ordered BaTi₀.₅Zr₀.₅O₃ (Fm-3m) / PBEsol / isotropic shear modulus μ (Hill approximation): 105.4 GPa / Hill-averaged Young's modulus: 262.3 GPa / elastic modulus C11: 316.7 GPa / elastic modulus C12: 97.91 GPa / elastic modulus C44: 102.8 GPa
PbZn2N2 (P-3m1) / PET-OMAD-S (machine-learned potential) / isotropic shear modulus μ (Hill approximation): 50.44 GPa / Hill-averaged Young's modulus: 132.0 GPa / elastic modulus C11: 188.9 GPa / elastic modulus C12: 80.10 GPa / elastic modulus C13: 86.10 GPa / elastic modulus C33: 157.1 GPa
silicon(IV) oxide (I4/mcm) / PBE+D3(BJ) / isotropic shear modulus μ (Hill approximation): 27.41 GPa / Hill-averaged Young's modulus: 69.01 GPa [experimental value: SiO2 (amorphous): Young's modulus = 70 GPa (bulk); SiO2 (amorphous, vitreous): shear modulus = 31 GPa (298 K)]
La₃PrO₄Cl₄ (I4mm) / MACE-MPA-0 (machine-learned potential) / isotropic shear modulus μ (Hill approximation): 30.24 GPa / Hill-averaged Young's modulus: 79.38 GPa / elastic modulus C11: 139.8 GPa / elastic modulus C12: 43.01 GPa / elastic modulus C13: 50.66 GPa / elastic modulus C33: 82.87 GPa
nickel / SevenNet-l3i5 (machine-learned potential) / isotropic shear modulus μ (Hill approximation): 85.91 GPa / Hill-averaged Young's modulus: 227.6 GPa / elastic modulus C11: 282.9 GPa / elastic modulus C12: 183.3 GPa / elastic modulus C44: 123.8 GPa [experimental value: shear modulus = 78 GPa (approximate value), Young's modulus = 207 GPa (bulk), C11 = 247 GPa (cubic, single crystal, 298 K), C12 = 150 GPa (10 MHz pulse-echo), C44 = 131.7 GPa (0 K)]
Pt4SiGe3 (Pm) / PET-OMat-S (machine-learned potential) / isotropic shear modulus μ (Hill approximation): 44.11 GPa / Hill-averaged Young's modulus: 120.4 GPa / ν_VRH: 0.365 / longitudinal sound velocity vl (polycrystalline): 4.005 km/s / polycrystalline shear wave velocity: 1.846 km/s / θD from elastic constants: 243.4 K
Fe₃Co₂Pt (P4/mmm) / PET-OMat-S (machine-learned potential) / isotropic shear modulus μ (Hill approximation): 74.94 GPa / Hill-averaged Young's modulus: 198.5 GPa / elastic modulus C11: 259.6 GPa / elastic modulus C12: 139.1 GPa / elastic modulus C13: 162.3 GPa / elastic modulus C33: 252.1 GPa
MoTl₆ (Fm-3m) / MACE-MPA-0 (machine-learned potential) / isotropic shear modulus μ (Hill approximation): 6.60 GPa / Hill-averaged Young's modulus: 18.57 GPa / elastic modulus C11: 38.63 GPa / elastic modulus C12: 30.38 GPa / elastic modulus C44: 9.05 GPa
CdSc₂S₄ (I-4) / PET-MAD-S 1.6 (machine-learned potential) / isotropic shear modulus μ (Hill approximation): 10.02 GPa / Hill-averaged Young's modulus: 26.75 GPa / elastic modulus C11: 32.94 GPa / elastic modulus C12: 23.36 GPa / elastic modulus C13: 23.79 GPa / elastic modulus C33: 35.51 GPa
CaIn₂AsP (P6₃mc) / SevenNet-0 (machine-learned potential) / isotropic shear modulus μ (Hill approximation): 23.84 GPa / Hill-averaged Young's modulus: 61.94 GPa / elastic modulus C11: 91.47 GPa / elastic modulus C12: 38.08 GPa / elastic modulus C13: 30.43 GPa / elastic modulus C33: 82.74 GPa
Al₆P₅As (C222) / GFN1-xTB (tight binding) / isotropic shear modulus μ (Hill approximation): 36.25 GPa / Hill-averaged Young's modulus: 92.66 GPa
Ta2Nb3N5 (C2/m) / PET-OMat-S (machine-learned potential) / isotropic shear modulus μ (Hill approximation): 89.00 GPa / Hill-averaged Young's modulus: 242.1 GPa / ν_VRH: 0.360 / longitudinal sound velocity vl (polycrystalline): 6.160 km/s / polycrystalline shear wave velocity: 2.879 km/s / θD from elastic constants: 434.1 K
Cd5Hg5S2Se8 (Cm) / Stillinger-Weber (force field) / isotropic shear modulus μ (Hill approximation): 25.84 GPa / Hill-averaged Young's modulus: 66.98 GPa
spinel tricobalt tetraselenide (Fd-3m) / MACE-MPA-0 (machine-learned potential) / isotropic shear modulus μ (Hill approximation): 37.28 GPa / Hill-averaged Young's modulus: 99.43 GPa / elastic modulus C11: 152.6 GPa / elastic modulus C12: 73.14 GPa / elastic modulus C44: 35.73 GPa / ν_VRH: 0.334
Li₂InCl₅ (I4/m) / SevenNet-l3i5 (machine-learned potential) / isotropic shear modulus μ (Hill approximation): 9.68 GPa / Hill-averaged Young's modulus: 25.04 GPa / elastic modulus C11: 40.50 GPa / elastic modulus C12: 3.10 GPa / elastic modulus C13: 10.98 GPa / elastic modulus C33: 54.59 GPa
hexagonal-diamond Ge (P63/mmc) / GFN1-xTB (tight binding) / isotropic shear modulus μ (Hill approximation): 32.14 GPa / Hill-averaged Young's modulus: 83.62 GPa / elastic modulus C11: 117.1 GPa / elastic modulus C12: 53.46 GPa / elastic modulus C13: 39.81 GPa / elastic modulus C33: 129.3 GPa [experimental value: Ge (Fd-3m): shear modulus = 54.8 GPa, Young's modulus = 138 GPa]
cadmium metastannate (R32) / MACE-MPA-0 (machine-learned potential) / isotropic shear modulus μ (Hill approximation): 47.29 GPa / Hill-averaged Young's modulus: 127.3 GPa / elastic modulus C11: 225.1 GPa / elastic modulus C12: 132.6 GPa / elastic modulus C13: 90.07 GPa / elastic modulus C33: 186.3 GPa
TiSnS4 (P-3m1) / vdW-DF / isotropic shear modulus μ (Hill approximation): 18.54 GPa / Hill-averaged Young's modulus: 45.77 GPa / elastic modulus C11: 117.4 GPa / elastic modulus C12: 26.95 GPa / elastic modulus C13: 8.33 GPa
beta-MoSi2 (P6222) / WC / isotropic shear modulus μ (Hill approximation): 156.2 GPa / Hill-averaged Young's modulus: 376.3 GPa / elastic modulus C11: 425.6 GPa / elastic modulus C12: 76.09 GPa / elastic modulus C13: 120.7 GPa / elastic modulus C33: 430.6 GPa [experimental value: MoSi2 (I4/mmm): Young's modulus = 407 GPa (ceramic, 5% porosity); MoSi2 (tetragonal, I4/mmm): shear modulus = 162.9 GPa (298 K, sample density 5.966 g/cm3, about 95% dense)]
VNi₃Si₈ (Cmmm) / PET-OMat-S (machine-learned potential) / isotropic shear modulus μ (Hill approximation): 36.77 GPa / Hill-averaged Young's modulus: 101.1 GPa
MoGeO₄ (Cmmm) / SevenNet-0 (machine-learned potential) (remark: doubtful: it relaxed to a cell whose proportions differ from the given one's by over 8%) / isotropic shear modulus μ (Hill approximation): 62.82 GPa / Hill-averaged Young's modulus: 170.9 GPa / ν_VRH: 0.360 / longitudinal sound velocity vl (polycrystalline): 6.989 km/s / polycrystalline shear wave velocity: 3.267 km/s / θD from elastic constants: 493.4 K
RuCo₂PdSi₈ (R3m) / PET-OMat-S (machine-learned potential) / isotropic shear modulus μ (Hill approximation): 42.86 GPa / Hill-averaged Young's modulus: 116.8 GPa / elastic modulus C11: 193.3 GPa / elastic modulus C12: 105.3 GPa / elastic modulus C13: 121.8 GPa / elastic modulus C33: 189.6 GPa
ordered CdS₀.₂₅Se₀.₂₅Te₀.₅ (Pm) / SevenNet-0 (machine-learned potential) / isotropic shear modulus μ (Hill approximation): 10.03 GPa / Hill-averaged Young's modulus: 27.59 GPa / ν_VRH: 0.375 / longitudinal sound velocity vl (polycrystalline): 3.087 km/s / polycrystalline shear wave velocity: 1.379 km/s / θD from elastic constants: 145.7 K
CoPt₃Si₄ (Pm) / PET-OMat-S (machine-learned potential) / isotropic shear modulus μ (Hill approximation): 75.23 GPa / Hill-averaged Young's modulus: 198.2 GPa / ν_VRH: 0.318 / longitudinal sound velocity vl (polycrystalline): 5.076 km/s / polycrystalline shear wave velocity: 2.625 km/s / θD from elastic constants: 359.8 K